Relaxed structures from a DFT study of Bi on Ba's site in BaTiO3 (P4mm)

They can include metastable forms and reference structures, such as a clean host or a free molecule. Learned potentials proposed many of the starting structures, and made any amorphous part.

A periodic cell (Ba11BiO36Ti12, charge +1), relaxed in r2SCAN with forces of up to 0.24 eV/Å left:
60
Lattice="-3.972 -7.944 -4.1134 3.972 -7.944 4.1134 -7.944 3.972 4.1134" pbc="T T T"
Ti -5.925 -5.958 -2.168
O -1.967 -11.928 -1.999
O -3.956 -9.937 -1.964
O -5.964 -7.929 -1.966
O -1.965 -7.936 -1.969
O -7.959 -5.939 -2
O -3.958 -5.936 -1.977
O -1.96 -3.948 -2.001
Ba -0.033 -11.914 -0.015
Ba -3.989 -7.925 -0.02
Ba -0.018 -7.929 0.001
Ba -7.954 -3.97 -0.026
Ba -3.99 -3.955 -0.002
Ba -0.038 -3.956 -0.01
O -1.964 -13.918 0.123
O -5.969 -9.931 0.15
O -1.993 -9.922 0.136
O -5.959 -5.956 0.135
O -1.99 -5.958 0.123
O -9.961 -5.927 0.127
O -5.96 -1.978 0.132
O -1.953 -1.942 0.117
Ti -5.927 -9.869 1.978
Ti -2.01 -9.91 1.97
Ti -10.024 -5.899 1.956
Ti -6.027 -5.928 1.969
Ti -2.049 -5.924 1.961
Ti -9.994 -2.034 1.953
Ti -6.013 -1.995 1.969
Ti -2.011 -1.918 1.95
O -1.973 -11.924 2.121
O -3.988 -9.954 2.125
O 0.023 -9.908 2.117
O -5.982 -7.965 2.135
O -1.991 -7.969 2.128
O -3.953 -5.966 2.12
O 0.032 -5.983 2.121
O -7.925 -5.947 2.116
O -5.949 -3.967 2.124
O -1.967 -3.985 2.113
O -7.923 -1.984 2.113
O -3.942 -1.966 2.104
O -5.98 0.026 2.132
O -6.073 -11.914 2.23
O -7.937 -10.035 2.224
O 2.107 -7.941 2.22
Ba -3.969 -3.951 4.047
Ba -3.976 -7.941 4.099
Ba 0.002 -7.937 4.094
Ba -0.009 -3.965 4.108
Ba -3.98 0.013 4.097
O -5.98 -9.946 4.242
O -5.945 -5.94 4.245
O -5.943 -1.986 4.245
O -1.998 -5.943 4.255
Ti -6.022 -6.017 6.083
Ti -1.934 -6.004 6.087
Ti -6.033 -1.921 6.084
O -3.968 -5.846 6.329
Bi -4.004 -3.979 7.646

A periodic cell (Ba25BiO78Ti26, charge +1), relaxed in r2SCAN:
130
Lattice="11.9159 3.972 0 0 11.9159 -4.1134 3.972 0 12.3402" pbc="T T T"
Ti 5.916 9.935 -2.152
Ti 1.914 9.987 -2.173
Ti 9.9 9.992 -2.153
Ti 9.933 13.964 -2.174
O 1.978 7.938 -2.007
O 5.958 7.933 -1.997
O 3.977 9.927 -2.01
O 7.952 9.92 -2.002
O 11.916 9.924 -1.999
O 1.995 11.917 -1.976
O 5.965 11.915 -2.002
O 9.932 11.909 -2.011
O 7.957 13.904 -2.012
O 11.913 13.888 -1.977
Ba 3.962 3.978 -0.005
Ba 7.936 3.978 -0.013
Ba 11.906 7.946 -0.015
Ba 3.957 7.955 -0.024
Ba 7.933 7.955 -0.017
Ba 3.968 11.915 -0.034
Ba 7.94 11.927 -0.03
Ba 11.903 11.922 -0.013
O 1.962 1.967 0.115
O 5.954 1.986 0.11
O 9.948 5.94 0.111
O 1.981 5.962 0.11
O 5.95 5.963 0.114
O 1.978 9.935 0.119
O 5.955 9.932 0.115
O 9.922 9.935 0.114
O 9.926 13.909 0.127
Ti 1.934 1.951 1.938
Ti 9.956 5.932 1.934
Ti 5.952 9.921 1.95
Ti 5.935 1.985 1.953
Ti 1.983 5.937 1.95
Ti 5.962 5.958 1.954
Ti 1.976 9.916 1.95
Ti 9.924 9.92 1.951
Ti 9.921 13.9 1.956
O 3.976 1.982 2.099
O 1.983 3.975 2.102
O 5.954 3.975 2.11
O 9.918 3.98 2.135
O 3.969 5.964 2.111
O 7.944 5.961 2.099
O 11.917 5.973 2.133
O 5.958 7.948 2.114
O 9.929 7.947 2.102
O 1.981 7.951 2.113
O 3.972 9.935 2.107
O 7.94 9.932 2.114
O 11.913 9.935 2.11
O 5.957 11.922 2.107
O 9.921 11.922 2.116
O 11.913 13.909 2.12
Ba 3.967 11.915 4.044
Ba 3.963 3.959 4.071
Ba 7.935 3.971 4.084
Ba 11.905 3.974 4.086
Ba 3.969 7.931 4.073
Ba 7.958 7.929 4.075
Ba 11.911 7.942 4.082
Ba 7.95 11.912 4.077
Ba 11.908 11.904 4.069
O 1.979 1.987 4.238
O 5.954 1.988 4.23
O 5.954 5.961 4.24
O 9.927 5.962 4.244
O 5.944 9.943 4.246
O 9.927 9.933 4.244
O 13.9 9.93 4.242
O 9.925 13.903 4.247
O 13.911 13.915 4.251
Ti 5.95 1.968 6.063
Ti 5.955 5.918 6.075
Ti 13.892 5.937 6.066
Ti 9.926 5.954 6.075
Ti 6.017 9.871 6.077
Ti 9.965 9.928 6.08
Ti 13.914 9.884 6.076
Ti 13.848 13.841 6.081
Ti 9.921 13.901 6.079
O 3.97 1.996 6.222
O 7.936 1.997 6.231
O 5.952 3.982 6.229
O 9.924 3.983 6.234
O 13.897 3.98 6.223
O 3.967 5.963 6.231
O 7.931 5.976 6.23
O 11.912 5.972 6.234
O 5.928 7.971 6.229
O 9.919 7.963 6.233
O 13.895 7.958 6.232
O 11.915 9.948 6.227
O 7.92 9.963 6.226
O 9.936 11.927 6.232
O 13.919 11.943 6.229
O 11.929 13.926 6.226
O 3.968 10.043 6.33
O 5.841 11.915 6.335
Bi 3.964 11.919 7.646
Ba 3.963 3.979 8.202
Ba 7.94 3.985 8.194
Ba 11.902 3.976 8.195
Ba 7.936 7.947 8.211
Ba 3.96 7.96 8.208
Ba 11.893 7.953 8.205
Ba 7.928 11.914 8.215
Ba 11.903 11.918 8.221
O 5.931 9.949 8.346
O 9.924 9.933 8.344
O 13.895 9.931 8.345
O 13.914 13.928 8.342
O 5.943 1.973 8.362
O 13.908 5.947 8.359
O 5.948 5.959 8.352
O 9.921 5.958 8.357
Ti 6.001 2.051 10.194
Ti 5.915 6.019 10.192
Ti 9.87 5.962 10.197
Ti 13.827 6.025 10.194
O 7.925 1.96 10.341
O 5.931 3.942 10.343
O 9.914 3.962 10.346
O 7.937 5.947 10.342
O 11.929 5.929 10.341
O 13.92 7.917 10.341
O 3.971 1.873 10.445
O 14.01 3.972 10.448

A periodic cell (Ba11BiO36Ti12, charge +1), relaxed in HSE06 with forces of up to 0.17 eV/Å left:
60
Lattice="-3.972 -7.944 -4.1134 3.972 -7.944 4.1134 -7.944 3.972 4.1134" pbc="T T T"
Ti -5.918 -5.959 -2.184
O -1.968 -11.932 -1.991
O -3.945 -9.942 -1.96
O -5.973 -7.929 -1.962
O -1.96 -7.933 -1.961
O -7.968 -5.938 -1.995
O -3.955 -5.926 -1.973
O -1.964 -3.937 -1.996
Ba -3.988 -7.918 -0.043
Ba -7.969 -3.974 -0.033
Ba -3.999 -3.961 -0.015
Ba -0.04 -3.95 -0.034
O -1.99 -5.956 0.149
O -1.984 -1.968 0.145
O -1.99 -13.892 0.155
O -5.965 -9.928 0.181
O -1.993 -9.926 0.161
O -9.937 -5.951 0.156
O -5.964 -5.955 0.168
O -5.963 -1.981 0.158
Ti -2.015 -9.905 1.947
Ti -10.034 -5.89 1.931
Ti -2.064 -5.92 1.944
Ti -10 -2.045 1.932
Ti -2.019 -1.912 1.927
Ti -5.919 -9.856 1.966
Ti -6.04 -5.924 1.958
Ti -6.024 -2.001 1.951
O -1.978 -11.922 2.127
O -3.989 -9.954 2.129
O 0.027 -9.911 2.116
O -5.972 -7.969 2.136
O -1.989 -7.977 2.132
O -3.941 -5.966 2.127
O 0.045 -5.987 2.121
O -7.904 -5.947 2.128
O -5.942 -3.963 2.124
O -1.967 -3.994 2.12
O -7.91 -1.981 2.122
O -3.933 -1.972 2.116
O -5.975 0.03 2.13
O -6.062 -11.914 2.232
O -7.929 -10.033 2.237
O 2.103 -7.937 2.234
Ba -3.976 -3.955 4.04
Ba -7.974 -7.945 4.069
Ba -3.979 -7.931 4.091
Ba 0 -7.944 4.074
Ba -7.966 -3.957 4.088
Ba -0.017 -3.959 4.083
Ba -3.986 0.007 4.086
O -5.954 -9.923 4.275
O -5.949 -5.943 4.271
O -1.988 -5.948 4.281
O -5.946 -1.984 4.268
Ti -6.032 -6.033 6.064
Ti -1.92 -6.02 6.072
Ti -6.044 -1.902 6.063
O -3.968 -5.847 6.343
Bi -3.987 -3.978 7.589

A periodic cell (Ba11BiO36Ti12, charge +1), relaxed in DD-RSH-CAM with forces of up to 0.12 eV/Å left:
60
Lattice="-3.972 -7.944 -4.1134 3.972 -7.944 4.1134 -7.944 3.972 4.1134" pbc="T T T"
Ti -5.919 -5.961 -2.19
O -1.968 -11.934 -1.992
O -3.943 -9.943 -1.962
O -5.976 -7.93 -1.964
O -1.961 -7.932 -1.964
O -7.97 -5.941 -1.993
O -3.957 -5.926 -1.974
O -1.965 -3.934 -1.998
Ba -3.995 -7.919 -0.043
Ba -0.025 -7.928 -0.024
Ba -7.962 -3.975 -0.039
Ba -4.003 -3.959 -0.017
Ba -0.043 -3.953 -0.032
O -1.984 -1.968 0.148
O -1.989 -13.89 0.16
O -5.966 -9.929 0.194
O -1.997 -9.925 0.17
O -5.963 -5.956 0.18
O -1.994 -5.959 0.157
O -9.938 -5.949 0.162
O -5.963 -1.98 0.167
Ti -2.016 -9.908 1.946
Ti -10.034 -5.89 1.928
Ti -2.06 -5.923 1.942
Ti -10.004 -2.043 1.929
Ti -6.022 -2.001 1.949
Ti -2.016 -1.911 1.919
Ti -5.916 -9.856 1.967
Ti -6.036 -5.925 1.958
O -1.978 -11.923 2.124
O -3.988 -9.952 2.131
O 0.027 -9.909 2.115
O -5.974 -7.97 2.14
O -1.99 -7.978 2.13
O -3.936 -5.966 2.127
O 0.049 -5.985 2.119
O -7.9 -5.945 2.127
O -5.947 -3.964 2.123
O -1.968 -3.997 2.115
O -7.908 -1.984 2.12
O -3.928 -1.969 2.114
O -5.976 0.031 2.13
O -6.07 -11.915 2.231
O -7.927 -10.037 2.233
O 2.112 -7.936 2.229
Ba -3.973 -3.953 4.018
Ba -7.977 -7.942 4.074
Ba -3.975 -7.934 4.087
Ba 0.001 -7.941 4.072
Ba -0.018 -3.962 4.081
Ba -3.981 0.009 4.082
O -5.954 -9.924 4.281
O -5.948 -5.942 4.282
O -1.992 -5.948 4.293
O -5.944 -1.985 4.277
Ti -6.036 -6.031 6.065
Ti -1.919 -6.02 6.072
Ti -6.045 -1.903 6.062
O -3.968 -5.842 6.339
Bi -3.99 -3.977 7.58
